DFT results

We ran DFT (LDA) on Al<sub>2</sub>BAs<sub>3</sub> [I-4m2, tetragonal] (biaxial ε<sub>∥</sub> = -1%, (110) plane) and found that its theoretical band gap E<sub>g</sub> is 0.6 eV.

We ran SCC-DFTB (tight binding) on silicon (Si) (under 3 GPa pressure) and found that its theoretical band gap E<sub>g</sub> is 1.6 eV. In the lab, Si (diamond cubic, Fd-3m) at ambient pressure shows a band gap of 1.1 eV.

We ran DFT-PBEsol on antifluorite sodium oxide and found that its theoretical band gap E<sub>g</sub> is 1.9 eV.

When zinc selenide (ZnSe) (ε = +2% along [001], all other strain components zero) is calculated with WC, the theoretical band gap E<sub>g</sub> is 1.1 eV. Measurements on unstrained ZnSe (cubic, F-43m) find a band gap of 2.67 eV (300 K).

We ran GW (G₀W₀@PBE) on antifluorite potassium selenide and found that its theoretical band gap E<sub>g</sub> is 3.8 eV.

We ran DFT-PBE on gallium antimonide (GaSb) (under 6 GPa pressure) and found that its theoretical band gap E<sub>g</sub> is 0.6 eV. Experiment gives GaSb (zincblende, F-43m) at ambient pressure a band gap of 0.67 eV (300 K).

When indium (In) [I4/mmm, tetragonal] (under 1.5 GPa pressure) is calculated with DFT-PBE, the theoretical band gap E<sub>g</sub> is 0.0 eV. Experimentally, In (I4/mmm) at ambient pressure has a band gap of 0 eV (a metal, no gap).

When epsilon-zirconium dihydride [I4/mmm, tetragonal] is calculated with DFT (LDA), the theoretical band gap E<sub>g</sub> is 0.0 eV.